In the lab, bulk SiO2 (P42/mnm) shows an optical gap of 8.75 eV (single crystal, 290 K, optical absorption threshold). Calculations on the (0 1 0) facet of silicon(IV) oxide (SiO2) in Cc (slab thickness = 13.1 Å) with HSE06@PBE yield a calculated minimum direct band gap of 3.562 eV. Calculations on NiCoMn2 in Pmmm with LDA yield an electronic DOS in a window of about ±0.4 eV centered on the Fermi energy of 1.520 states/eV per atom. With r²SCAN, we obtain for a substitutional H impurity at the N site (next to 3 Ti and 3 Zr) in Ti2Zr2CN3 in R-3m (1-in-12 replacement) a unit cell dimension a of 3.150 angstrom, a c lattice constant of 30.75 angstrom, a mean dopant–neighbour distance over the 6 closest atoms of 2.284 angstrom and a relative change in volume per atom of 0.008 %. With LDA, we obtain for a sheet of MoSeTe in C2/m (1-layer) an enthalpy of formation of -0.39 eV per atom. Calculations on Li8SeS3 in Pm-3m with WC yield a longitudinal acoustic velocity (polycrystalline average) of 6.223 km/s, a S-wave velocity of the polycrystalline material of 3.869 km/s and a Debye temperature (elastic) of 502.0 K. With PBE, we obtain for the (1 1 0) facet of ordered GaP0.5As0.5 in Pmc21 (slab thickness = 3.4 Å) an ionization potential of 5.44 eV. With MS2, we obtain for the (1 1 0) facet of rock salt caesium chloride (slab thickness = 12.2 Å) (remark: doubtful: it includes the strain energy of another functional's geometry) a surface formation energy of 0.20 J/m². With PBE, we obtain for the (11-20) facet of barium hafnium sulfide (BaHfS3) in P3m1 (slab thickness = 8.9 Å) an ionization potential of 4.27 eV. Measurements on La2O3 (P-3m1) find a band gap of 6.0 eV. Calculations on A-type lanthanum sesquioxide with HSE06@PBE yield a calculated energy band gap of 5.72 eV. Calculations on the (11-20) facet of NiTeSe in P3m1 (slab thickness = 9.3 Å) with PBEsol yield an electron work function of 4.82 eV. With MACE-MPA-0 (machine-learned potential), we obtain for the (0 1 0) facet of ordered Sc0.6Al0.4N in Immm (slab thickness = 4.4 Å) a surface formation energy of 0.91 J/m². Calculations on the neutral As vacancy (site 5 of 5) in AlGa5PAs5 in Pm (simulation box of 24 atoms) with PBE+D3(BJ) yield a calculated occupied-unoccupied gap of 0.000 eV. Experimentally, bulk Co (A1, Fm-3m) has a band gap of 0 eV (metallic, no gap). Calculations on the (001) surface of Co in Fm-3m (3.5 Å film) with r²SCAN yield a calculated energy band gap of 0.00 eV. With PBE, we obtain for the (010) surface of ScCoSi in Pnma (4.0 Å film) an electronic DOS in a window of about ±0.2 eV centered on the Fermi energy of 0.975 states/eV per atom. With LDA, we obtain for the neutral Sb vacancy in Al3SbP2 in Cc (simulation box of 36 atoms) (remark: doubtful) a total magnetic moment per cell of 0.333 μ_B and a largest on-site spin moment of 0.163 μ_B. In experiments on bulk GaP (zincblende, F-43m), the smallest direct gap is 2.78 eV (300 K). With HSE06@PBE, we obtain for the (1 1 0) facet of 3C-gallium monophosphide (slab thickness = 3.8 Å) a calculated minimum direct band gap of 2.834 eV. Calculations on a substitutional C impurity at the P site in Y2PF3 in Cmmm (1-in-4 replacement) with PBEsol yield a total magnetic moment per cell of 1 μ_B and a largest on-site spin moment of 0.218 μ_B. Calculations on a neutral interstitial H atom in Zr2As3Se in P4mm (simulation box of 24 atoms) with PBEsol yield a maximum host-atom displacement Δr_max of 0.084 angstrom. Calculations on PdPtSi2 in Pmn21 with LDA yield a unit cell dimension a of 3.527 angstrom, a b of 5.541 angstrom and a c lattice constant of 5.955 angstrom. With PBE, we obtain for a neutral Te-on-Nb antisite (next to 2 Se and 4 Te) in NbSeTe in Cm (27-atom cell, from the pure elements) (remark: doubtful: it includes the strain energy of another functional's geometry) a ΔE_f of 4.31 eV. With WC, we obtain for the neutral Pb vacancy (site 6 of 6) in ordered PbSe0.5Te0.5 in P1 (24-site supercell, all Δμ = 0 relative to the elemental phases) (remark: doubtful: it includes the strain energy of another functional's geometry) a ΔE_f of 2.21 eV. With r²SCAN, we obtain for a substitutional P impurity at the S site in wurtzite zinc monosulfide (1-in-18 replacement) (remark: doubtful: the moment doesn't fit the electron count, so bands are partly filled on this k-mesh) a total magnetic moment per cell of 0.837 μ_B and a largest on-site spin moment of 0.168 μ_B. With PBEsol, we obtain for the (1 1 0) facet of fluorite-type nickel disilicide (slab thickness = 9.5 Å) a surface formation energy of 1.37 J/m². Experimentally, BaGeO3 (hexagonal) has a density of 4.73 g/cm³. With r²SCAN, we obtain for high-temperature barium metagermanate a unit cell dimension a of 4.618 angstrom, a b of 5.739 angstrom, a c lattice constant of 12.88 angstrom, a mass density of 5.019 g/cm3, an avg. NN distance r_NN of 1.926 angstrom and a closest atom–atom distance of 1.725 angstrom. With PBEsol+D3, we obtain for AlGaNAs in P3m1 an electronic DOS in a window of about ±0.4 eV centered on the Fermi energy of 0.116 states/eV per atom. With PBE, we obtain for the (010) surface of Ni2GeSi in Pmc21 (11.5 Å film) an electronic DOS in a window of about ±0.2 eV centered on the Fermi energy of 0.502 states/eV per atom. With PBE+D3(BJ), we obtain for a neutral I self-interstitial in MgI2O6 in P3 (27-site supercell, all Δμ = 0 relative to the elemental phases) (remark: doubtful) a ΔE_f of 3.75 eV. Calculations on the (11-20) surface of InAl2N3 in P3m1 (4.9 Å film) with LDA (remark: doubtful: it includes the strain energy of another functional's geometry) yield a surface formation energy of 2.11 J/m². Calculations on ordered Hg0.25Mg0.75S0.5Te0.5 in P1 with PBEsol yield a unit cell dimension a of 4.298 angstrom, a b of 7.374 angstrom, a c lattice constant of 7.485 angstrom, a mass density of 4.402 g/cm3, an avg. NN distance r_NN of 2.554 angstrom and an average nearest-neighbor distance around Mg (CN = 4) of 2.615 angstrom. With PET-OMat-S (machine-learned potential), we obtain for Sc3In3Ga2BAl3N12 in P3 an enthalpy of formation of -0.81 eV per atom. Calculations on Bi substituting for Zr (site 2 of 2) in HfZr2TiN4 in Pmm2 (25% Bi) with LDA yield an electronic DOS in a window of about ±0.4 eV centered on the Fermi energy of 0.395 states/eV per atom. Measurements on undoped RbBr (rocksalt, Fm-3m) find a band gap of 7.4 eV. Calculations on a substitutional S impurity at the Br site in rock salt rubidium bromide in Fm-3m (S doping level: 12.5%) with HSE06+D3(BJ) yield a calculated largest E_g near the Fermi energy of 2.879 eV, a calculated occupied-unoccupied gap of 1.439 eV, a total magnetic moment per cell of 1 μ_B and a largest on-site spin moment of 0.515 μ_B.